First-principles data

With mTASK, we obtain for CdPb₃Zr₅ [P6₃/mcm, no. 193] a DOS within ~0.4 eV of EF of 0.654 states/eV per atom.

With DFT-PBEsol, we obtain for In₂N₃Ti₅ [R3̄m, no. 166] a DOS within ~0.2 eV of EF of 0.575 states/eV per atom.

Calculations on Ag₂HfO₄Pb [P6̄m2, no. 187] with DFT (r2SCAN) yield a CBM effective mass of 0.46 m_0.

Calculations on Be₃Cd₅S₇Te [Cm, no. 8] (-3% [010] uniaxial strain, lateral dimensions fixed) with DFT-PBEsol yield a CBM effective mass of 0.20 m_0.

With DFT (r2SCAN), we obtain for Nb6Cr5Ni [Immm] (-2.4% uniaxial strain along [001]) a DOS within ~0.4 eV of EF of 0.901 states/eV per atom, a strain energy of 3.717 meV per atom and a uniaxial normal stress (compression negative) of -3.688 GPa.

Calculations on InNb₆Ti [Amm2, no. 38] (pressurized to 3 GPa) with SevenNet-0 (machine-learned potential) yield a cell volume per atom of 18.3 Å3/atom.

Calculations on Hg₂STe₄Zn₃ [R3m, no. 160] with Stillinger-Weber (force field) yield an elastic stiffness coefficient c44 of 17.97 GPa, a Hill-averaged Poisson ratio of 0.350, a vL (polycrystal) of 3.340 km s⁻¹, a S-wave velocity of the polycrystalline material of 1.604 km s⁻¹ and a Debye temperature (elastic) of 176.3 K.

Calculations on Nb₈TaZr₃ [R3m, no. 160] with PET-OMat-S (machine-learned potential) yield a cell volume per atom of 20.0 Å3/atom.

Calculations on PdPt₃Si₄ [Pm, no. 6] with DFT (LDA) yield a DOS within ~0.4 eV of EF of 0.258 states/eV per atom.

With MACE-MPA-0 (machine-learned potential), we obtain for RuIn3 [P42/mnm] (-0.8% uniaxial strain along [100]) a cell volume per atom of 22.7 Å3/atom.

Calculations on Ga₂MgO₆Sn [R3, no. 146] with DFT-PBEsol yield a cell volume per atom of 10.5 Å3/atom.

With r²SCAN+D3(BJ), we obtain for C₁₆H₆S₆ [C2/c, no. 15] (pressurized to 6 GPa) a hole eff. mass (directional harmonic avg.) of 0.822 m_0.

Calculations on NbO₆Sr₂Ti [C2/m, no. 12] with DFT-PBEsol yield a formation energy per atom of -3.12 eV per atom.

Calculations on N₂Sc₄Te₃ [Pnma, no. 62] (-1.5% strain applied along the [100] axis) with PET-MAD-S 1.6 (machine-learned potential) yield a strain energy of 1.495 meV per atom and a uniaxial normal stress (compression negative) of -1.406 GPa.

With HSE06+D3, we obtain for NO₂ [P1̄, no. 2] (pressurized to 6 GPa) a theoretical smallest direct gap of 3.841 eV.

With DFT-PBEsol, we obtain for Fe5B2Si [I4/mcm] (at 6 GPa) a net magnetic moment μ of 0.95 μ_B/atom. Experiment gives Fe5B2Si (I4/mcm) a net moment of 1.13 μB/atom (at 5 K, from the magnetisation in 5 T, on a polycrystal).

With PET-OMat-S (machine-learned potential), we obtain for BaLa4Y4 [I4/mmm] an elastic stiffness coefficient c44 of 18.22 GPa, a Hill-averaged Poisson ratio of 0.294, a vL (polycrystal) of 2.773 km s⁻¹, a S-wave velocity of the polycrystalline material of 1.498 km s⁻¹ and a Debye temperature (elastic) of 149.5 K.

With DFT (r2SCAN), we obtain for Y2Co2In [P4/mbm] (remark: doubtful) a DOS within ~0.2 eV of EF of 0.809 states/eV per atom, a spin polarization near EF of -21.90 % and a largest atomic spin magnetic moment of 1.325 μB.

Calculations on BaFe₂LaO₅ [P4/mmm, no. 123] with hybrid DFT (HSE06) yield a largest atomic spin magnetic moment of 4.009 μB.

Calculations on Ba₂NaO₆Pt [P4/mmm, no. 123] with SevenNet-0 (machine-learned potential) (remark: without LO-TO splitting) yield an ω_max(Γ) of 672 cm⁻¹.

Calculations on CoCu₄In [F4̄3m, no. 216] (-0.8% (001) biaxial strain) with PBEsol+DMFT yield a theoretical band-gap energy of 0.00 eV.

Calculations on CaSe₃Sr₂ [Cmcm, no. 63] (under +3.38% shear between [001] and [010]) with DFT (r2SCAN) (remark: doubtful) yield a CBM effective mass of 0.55 m_0.

With GW (G₀W₀@r²SCAN), we obtain for BaF₆RbRh [F4̄3m, no. 216] a theoretical smallest direct gap of 6.158 eV.

With v2-sregTM, we obtain for As₂TeZn [R3m, no. 160] a theoretical band-gap energy of 0.45 eV.

With DFT-PBEsol, we obtain for CoNi₅Si₃ [I4̄m2, no. 119] (lattice parameters set to CoPt₅Si₃ values) an elastic stiffness coefficient c33 of 97.17 GPa, an elastic stiffness coefficient c44 of 42.84 GPa, a Hill-averaged Poisson ratio of 0.284, a vL (polycrystal) of 4.464 km s⁻¹, a S-wave velocity of the polycrystalline material of 2.451 km s⁻¹ and a Debye temperature (elastic) of 332.6 K.

Calculations on orthorhombic tridymite (O₂Si) [C222₁, no. 20] (biaxially strained by +2.4% in the (010) plane, cell otherwise fixed) with HSE06+BSE yield a binding energy of the first direct exciton of 1.409 eV and a BSE refractive index at 589 nm of 1.519. As measured, unstrained O2Si (quartz) has a refractive index of 1.544 (at 589 nm, single tabulated index). As measured, unstrained O2Si (α-quartz, P3121) has an exciton binding energy of 0.6 eV (single crystal, approximate, absorption edge minus first exciton peak).

With DFT (r2SCAN), we obtain for LaFeCo [Imma] a cell volume per atom of 17.3 Å3/atom.

With DFT (r2SCAN), we obtain for KRhSe2 [R-3m] (+1% uniaxial strain along [0001]) a theoretical band-gap energy of 1.03 eV.

Calculations on HgLiRbSe₂ [I4̄m2, no. 119] with vdW-DF3-opt2 yield a theoretical band-gap energy of 0.59 eV.

With r²SCAN+rVV10, we obtain for Fe₆IrPtTi₈ [I4/mmm, no. 139] (-3% (110) biaxial strain) a DOS within ~0.4 eV of EF of 0.787 states/eV per atom.

Calculations on S₃Sb₄Se₂Te [P3m1, no. 156] (-0.75% strain applied along the [11̄00] axis) with MACE-MPA-0+D3(BJ) (machine-learned potential) yield a cell volume per atom of 26.4 Å3/atom.

With hybrid DFT (HSE06), we obtain for O₈Sr₃V₂ [R3̄m, no. 166] a cell volume per atom of 14.2 Å3/atom. In the lab, it shows a volume of 14.10 Å³/atom (diffraction).